Computed values

At the DFT-PBE level, trigonal Al3NPAs (P3m1, No. 156) shows a lattice constant a of 3.688 Å, a lattice constant c of 9.158 Å, a density of 3.092 g/cm³ and a mean distance to the nearest neighbour of 2.163 Å.

According to DFT (LDA), tetragonal NbWO4 (I-4m2, No. 119) (+2.25% uniaxial deformation along [100], cell otherwise fixed) has a mean distance to the nearest neighbour of 1.981 Å, a shortest distance from O to its first shell of neighbours of 1.966 Å and a longest distance from O to its first shell of neighbours of 2.125 Å.

According to rev-vdW-DF2, trigonal Ge2SbGaTe5 (P3m1, No. 156) ((0001) plane strained biaxially by +0.5%) has a lattice constant a of 4.221 Å, a lattice constant c of 16.63 Å, a density of 6.309 g/cm³, a mean distance to the nearest neighbour of 2.935 Å, a shortest distance from Ge to its first shell of neighbours of 2.942 Å and a longest distance from Ge to its first shell of neighbours of 3.004 Å.

At the DFT-PBEsol level, In3Al2As5 (I-4m2) shows a density of 4.942 g/cm³, a mean distance to the nearest neighbour of 2.550 Å, a lattice constant a of 4.188 Å, a lattice constant c of 29.61 Å and a mean distance from the As site to its 4 nearest neighbours of 2.566 Å.

At the DFT-PBE level, tetragonal La2CoGa7 (P-4m2, No. 115) shows a largest spin moment on one atom of 0.770 μB.

According to DFT-PBEsol, rhombohedral IrCo3GeSi3 (R3, No. 146) (under uniaxial strain of +2% in the [11-20] direction) has a volume of 12 Å³ per atom.

According to DFT-PBEsol, rhombohedral ordered Mg0.5Hg0.5Se0.5Te0.5 (R3m, No. 160) has a volume of 30 Å³ per atom.

At the r2SCAN+rVV10 level, 1T-HfSe2 ((0001) plane strained biaxially by -0.5%) shows a calculated smallest direct gap of 1.763 eV. In the lab, unstrained HfSe2 (1T, P-3m1) shows a smallest direct gap of 2.02 eV (reflectivity).

According to PET-OMat-S (machine-learned potential), O'3-NaNiO2 has a volume of 10 Å³ per atom. When NaNiO2 (C2/m) is measured, the volume is 9.98 Å³/atom (diffraction).

At the HSE06@PBE level, a 2D sheet of ordered Hf0.5Zr0.5SSe (isotropic in-plane strain of +2%) shows a calculated band gap of 1.7 eV.

At the DFT-r2SCAN level, alpha-quartz SiO2 (P3221) (at 3 GPa) shows a lowest optical phonon at the zone centre (negative if imaginary) of 142.9 cm⁻¹, a mean electronic relative permittivity of 2.460, a long-wavelength refractive index (mean over directions) of 1.568 and a birefringence (extraordinary less ordinary index) of 0.010. Measurements on SiO2 (quartz, P3121) at ambient pressure find a refractive index of 1.55 (rounded) and a size of the birefringence of 0.009 (approximate value). Measurements on SiO2 (α-quartz, P3121) at ambient pressure find an electronic permittivity of 2.4.

According to PET-OMAD-S (machine-learned potential), hexagonal Cd3B2Pb3C2 (P-6m2, No. 187) has a volume of 19 Å³ per atom.

At the DFT-PBEsol level, hexagonal ordered Si0.5Sn0.5 (P63mc, No. 186) shows a lattice constant a of 4.224 Å, a lattice constant c of 6.960 Å, a density of 4.534 g/cm³ and a mean distance to the nearest neighbour of 2.591 Å.

At the PET-OMat-S (machine-learned potential) level, Mo2Pt4NiSi5 (Pm) (+2% uniaxial strain along [001], other dimensions held) shows an energy relative to the unstrained cell of 5.050 meV/atom and a uniaxial stress, positive in tension of 5.206 GPa.

At the DFT-PBE level, orthorhombic SrZrGaSb (Amm2, No. 38) shows a volume of 28 Å³ per atom.

At the HSE06@PBE level, W2MoO9 (P-3m1) (+3% biaxial strain in the (0001) plane) shows a calculated smallest direct gap of 2.041 eV.

According to DFT-PBEsol, orthorhombic SnHfSi2O8 (Imm2, No. 44) ((001) plane strained biaxially by -0.8%) has a mean electron mass of 0.34 electron masses.

At the SevenNet-0+D3(BJ) (machine-learned potential) level, CuLaO2 (R-3m) (remark: doubtful: it relaxed to a cell whose proportions differ from the given one's by over 8%) shows a lowest optical phonon at the zone centre (negative if imaginary) of -77.01 cm⁻¹.

At the DFT-PBE level, rhombohedral In2CO (R3m, No. 160) shows a density of states within about 0.2 eV of the Fermi level of 0.209 states/eV per atom.

At the rev-vdW-DF2 level, hexagonal WHfSe2Te2 (P-6m2, No. 187) (remark: doubtful) shows a density of states within about 0.2 eV of the Fermi level of 0.651 states/eV per atom.

According to EAM (force field), trigonal Co2Ni2CuPd (P3m1, No. 156) has a volume of 12 Å³ per atom.

According to AM05, ZnSO4 (Pnma) (-0.8% uniaxial strain along [010]) (remark: doubtful: the cell may not be fully relaxed) has a calculated smallest direct gap of 4.330 eV.

According to PBEsol+D3, monoclinic AlCl3 (C2/m, No. 12) ((001) plane strained biaxially by +2%) has an energy relative to the unstrained cell of 3.931 meV/atom and a mean in-plane stress, positive in tension of 1.864 GPa.

According to r2SCAN+rVV10, Zr3Si4C3Ge4 (R3m) has a density of states within about 0.4 eV of the Fermi level of 0.403 states/eV per atom.

At the PBE0 level, wurtzite Si0.5Ge0.5 (P63mc, No. 186) (under uniaxial strain of -2.4% in the [11-20] direction) shows a calculated band gap of 1.4 eV. When Si0.5Ge0.5 (alloy, amorphous) is measured, the optical gap is 1.43 eV (film, hydrogenated a-Si,Ge:H, about 50 at.% Ge, magnetron sputtered, Tauc plot).

At the DFT-r2SCAN level, hexagonal Pt6TiSi2 (P-6, No. 174) ((0001) plane strained biaxially by -2%) shows a volume of 15 Å³ per atom.

At the MACE-MPA-0+D3(BJ) (machine-learned potential) level, cristobalite-type BPO4 (I-4) (+0.75% biaxial strain in the (001) plane) shows an energy relative to the unstrained cell of 0.259 meV/atom and a mean in-plane stress, positive in tension of 0.518 GPa.

At the PBE+D3(BJ) level, trigonal ordered GaTe0.25Se0.5S0.25 (P3m1, No. 156) (under uniaxial strain of +1% in the [11-20] direction) shows a mean transverse strain of -0.231 %.

According to DFT-PBE, monoclinic Tb3Fe2Cu2Pb4 (C2/m, No. 12) (remark: 4f levels left out) has a calculated gap between filled and empty bands at the mesh's k-points, which can be wider than the band gap (0 if under 0.1 eV) of 0.00 eV.

According to PBE+D3(BJ), trigonal InGa5As6 (P3m1, No. 156) (under uniaxial strain of -3% in the [0001] direction) has an energy relative to the unstrained cell of 8.793 meV/atom and a uniaxial stress, positive in tension of -3.977 GPa.

According to DFT-r2SCAN, a 2D sheet of WSe2 has a work function of 5.2 eV.

At the DFT-PBEsol level, rhombohedral ordered Ge0.75Si0.25 (R3m, No. 160) ((11-20) plane strained biaxially by -1.2%) shows a volume of 22 Å³ per atom.